Task: estimate the HSE06 result for InCuTeS (I212121, orthorhombic).
Answer: calculated band gap 0.8 eV

Task: estimate the r²SCAN+rVV10 result for In3Ru (P42/mnm, tetragonal).
Answer: calculated band gap 0.3 eV

Q: What does HSE06 give for AuCuTeSe3 (P21/m, monoclinic)?
A: The calculated band gap is 0.5 eV.

Task: estimate the HSE06 result for AgAlO2 (Pna21).
Answer: calculated band gap 2.4 eV
Measurements on it find a band gap of 2.83 eV.